Compound & Space group & Case & Functional & Remark & Result & observed \\
\hline
C14H14N4O4 & P-1 & -1.5% biaxial strain in the (001) plane & rVV10 & - & mean atomic volume 9.1 Å³/atom & unstrained C14H14N4O4 (P-1): volume = 9.93 Å³/atom (298 K, diffraction) \\
W$_2$SSe$_2$Te & P3m1, No. 156 & - & HSE06+D3 & - & theoretical E$_{gap}$ 1.12 eV & - \\
Ag2InBr5 & Cmcm & - & SevenNet-0 (machine-learned potential) & doubtful: it relaxed to a cell whose proportions differ from the given one's by over 8%; without LO-TO splitting & highest phonon wavenumber at q = 0 (without LO–TO splitting) 198 cm-1 & - \\
kyanite (Al$_2$SiO$_5$) & P$\bar{1}$, No. 2 & biaxially strained by -2.4% in the (100) plane & r²SCAN & - & cell parameter a 5.626 Å; b-axis lattice constant 6.952 Å; lattice parameter c 7.662 Å; density ρ 3.804 g/cm³; mean distance to the closest neighbouring atom 1.701 Å; shortest Al–X distance (X in the first shell) 1.791 Å & Al2SiO5 (P-1): a = 7.126, b = 7.852, c = 5.572 Å (single crystal, single-crystal X-ray diffraction, on the paper's own axes); unstrained Al2SiO5 (kyanite, P-1): density = 3.6 g/cm³ \\
Fe3Co & Immm & - & r²SCAN & - & magnetization M 2.47 μ_B/atom & Fe0.75Co0.25 (alloy, Im-3m): saturation moment per atom = 2.45 μB (magnetization) \\
KNbO3 & P4mm & - & HSE06+BSE & - & E$_b$ (lowest direct exciton) 0.489 eV; E$_X$ (lowest bright state) 3.402 eV; n(589 nm) with excitonic effects 2.387 & KNbO3 (Amm2): refractive index = 2.33 (at 633 nm) \\
Sc$_2$AuAg intermetallic & Pmma, No. 51 & - & r²SCAN & - & mean atomic volume 20.4 Å³/atom & - \\
SbO$_2$IF$_8$ & P2$_1$/c, No. 14 & - & r2SCAN+D3(BJ) & doubtful & mean atomic volume 13.7 Å³/atom & volume = 14.60 Å³/atom (diffraction) \\
Sr$_2$NH & Fd$\bar{3}$m, No. 227 & - & SevenNet-l3i5+D3(BJ) (machine-learned potential) & - & mean atomic volume 19.2 Å³/atom & - \\
hafnium zirconium silicide HfZr$_3$Si$_8$ & Pm, No. 6 & - & HSE06 & doubtful: it includes the strain energy of another functional's geometry & relative energy vs. Cm ordering 0.127 meV atom⁻¹ & - \\
Pr2Zr2O5S2 & I4/mmm & - & TASK & - & maximum spin magnetic moment on a single atom 1.840 μB & - \\
lanthanum samarium rhodium silicide LaSmRh$_4$Si$_4$ & Cmmm, No. 65 & biaxially strained by +0.5% in the (010) plane & PBEsol & - & mean atomic volume 16.9 Å³/atom & - \\
Au2HgSiS3Se & Cm & on the lattice of Ag2HgSiS3Se & r²SCAN & doubtful & electron effective mass m* 0.35 m_e & - \\
CrPt12Zn3 & P4/mmm & -1% biaxial strain in the (001) plane & PBEsol & - & magnetization M 0.12 μ_B/atom & - \\
Ag2NiAl3 & P3m1 & - & MACE-MPA-0 (machine-learned potential) & - & lowest zone-centre optic mode frequency (negative when imaginary) 37.66 cm-1 & - \\
magnesium cadmium zinc selenide MgCdZnSe$_3$ & P6$_3$mc, No. 186 & pressure: 6 GPa & PET-OMat-S (machine-learned potential) & - & mean atomic volume 24.2 Å³/atom & - \\